First-principles data

In experiments on Au (fcc, Fm-3m), the resistivity is 2.2 μΩ cm (293 K). Within DFT-PBEsol, hcp Au (started as hcp) is found to have a resistivity from phonons at 300 K (along c) of 3.096 μΩ cm and an electrons' mean free path at 300 K of 29.73 nm. Within DFT-r2SCAN, rhombohedral GePb3C3Sn (space group R3m) is found to have a volume of 21 Å³ per atom. Within revM06, cubic Rb3SeO4H (space group P-43m) (on the lattice of Cs3SeO4H) is found to have a calculated band gap of 5.0 eV. YSeF (space group P4/nmm) was studied in DFT (LDA) (remark: without LO-TO splitting), where its highest zone-center phonon frequency equals 322 cm⁻¹. Within rev-vdW-DF2, TiNbS (space group P4/nmm) is found to have a calculated band gap of 0.0 eV. Within WC, rhombohedral RbBrF6 (space group R-3m) is found to have a lowest optical phonon at the zone centre (negative if imaginary) of -72.00 cm⁻¹. Within PBEsol+U, Cd4ZnS4Se (space group R3m) is found to have a calculated band gap of 1.0 eV. tetragonal Sr2Ca2P2S (space group I4/mmm) was studied in DFT-PBEsol, where its elastic constant C44 equals -33.61 GPa. hexagonal Mg3Ir2RhGa3 (space group P-62m) was studied in DFT-r2SCAN, where its resistivity from phonons at 300 K (in the basal plane) equals 10.57 μΩ cm, its resistivity from phonons at 300 K (along c) equals 33.38 μΩ cm, its electron-phonon coupling constant λ equals 0.375 and its electrons' mean free path at 300 K equals 9.617 nm. trigonal Hg6S2SeTe3 (space group P3m1) was studied in Stillinger-Weber (force field), where its shear modulus (Hill average) equals 16.22 GPa, its Young's modulus (Hill average) equals 43.86 GPa, its elastic constant C11 equals 70.81 GPa, its elastic constant C12 equals 38.36 GPa, its elastic constant C13 equals 36.75 GPa and its elastic constant C33 equals 79.06 GPa. Within SCAN+rVV10, monoclinic CsAgAsCl6 (space group C2) (remark: doubtful: the average over energy may be far from the value at the Fermi level itself, and can even change the other way) is found to have a density of states within about 0.2 eV of the Fermi level of 0.579 states/eV per atom. orthorhombic Ga2Al2As3Sb (space group Amm2) was studied in PET-MAD-S 1.6 (machine-learned potential), where its elastic Debye temperature equals 320.5 K. As measured, MnB4 (monoclinic) has a density of 4.45 g/cm³ (theoretical density from lattice). Within DFT-PBEsol, orthorhombic MnB4 (space group Pnnm) is found to have a lattice constant a of 4.566 Å, a lattice constant b of 5.333 Å, a lattice constant c of 2.918 Å, a density of 4.589 g/cm³ and a mean distance to the nearest neighbour of 1.769 Å. Experiment gives NaBO2 (R-3c) a volume of 11.08 Å³/atom (diffraction). tetragonal NaBO2 (space group I-42d) was studied in DFT (LDA), where its volume equals 8 Å³ per atom. orthorhombic RbAu2PS4 (space group I222) was studied in DFT-r2SCAN (remark: without LO-TO splitting), where its highest zone-center phonon frequency equals 522 cm⁻¹. Within DFT-r2SCAN, orthorhombic BaCaO4 (space group Cmmm) is found to have a highest zone-centre vibration of the computed cell of 939.3 cm⁻¹. trigonal BaVPO6 (space group P312) (on the lattice of BaVAsO6) was studied in evGW0@PBEsol, where its calculated band gap equals 3.6 eV. Within PET-OMat-S (machine-learned potential), δ-NbNi3 (+1.6% biaxial strain in the (010) plane, other dimensions held) is found to have an energy relative to the unstrained cell of 9.170 meV/atom and a mean in-plane stress, positive in tension of 7.181 GPa. Mo3Ru (space group Immm) was studied in PET-OMAD-S (machine-learned potential), where its volume equals 15 Å³ per atom. Within DFT-PBEsol, LaBiAl2O6 (space group Imm2) (+1.5% uniaxial strain along [100]) is found to have an energy relative to the unstrained cell of 2.284 meV/atom and a uniaxial stress, positive in tension of 4.467 GPa. Within DFT-r2SCAN, orthorhombic BeHgZnS3 (space group Imm2) (remark: without LO-TO splitting) is found to have a highest zone-center phonon frequency of 540 cm⁻¹. Within HSE12, hexagonal Hf2CSi (space group P63/mmc) is found to have a bulk modulus of 175 GPa. trigonal AlSiO3 (space group P-31m) was studied in DFT-PBEsol, where its mean electronic relative permittivity equals 3.154, its long-wavelength refractive index (mean over directions) equals 1.776 and its birefringence (extraordinary less ordinary index) equals 0.024. rhombohedral In5Al2P4As3 (space group R3m) (+0.8% biaxial strain in the (0001) plane) was studied in WC, where its calculated smallest direct gap equals 0.495 eV. tetragonal In4GeS3 (space group I4/mmm) (-1% uniaxial strain along [100]) was studied in DFT-r2SCAN, where its lattice constant c equals 11.23 Å, its density equals 5.916 g/cm³, its mean distance to the nearest neighbour equals 2.780 Å, its shortest distance from Ge to its first shell of neighbours equals 2.775 Å, its longest distance from Ge to its first shell of neighbours equals 2.821 Å and its mean transverse strain equals 0.297 %. tetragonal MoCo2NiAl2 (space group I4mm) was studied in EAM (force field), where its transverse speed of sound in a polycrystal equals 2.300 km/s and its elastic Debye temperature equals 321.2 K. Within DFT-HSE06, tetragonal InGa2AlP4 (space group P-42m) (+1% biaxial strain in the (001) plane) is found to have a calculated smallest direct gap of 2.099 eV. Within WC, orthorhombic ZrVN2 (space group Pmma) is found to have a net magnetic moment of 0.1 μB per atom. monoclinic PbZnSeTe (space group Cc) was studied in AK13, where its mean electron effective mass equals 0.37 electron masses. In the lab, In5P3As2 (alloy, F-43m) shows a band gap of 0.93 eV (film, 4 K, photoluminescence). monoclinic In5P3As2 (space group C2) was studied in DD-RSH-CAM, where its calculated smallest direct gap equals 0.915 eV. CsCl-type TiCo (+3% biaxial strain in the (110) plane) was studied in DFT-PBEsol, where its net magnetic moment equals 0.4 μB per atom. Experimentally, Rb2MnCl4 (I4/mmm) has an ordered moment of 4.4 μB (tetragonal, for Mn, 4.2 K). tetragonal Rb2MnCl4 (space group I4/mmm) was studied in DFT-PBEsol, where its largest spin moment on one atom equals 4.328 μB.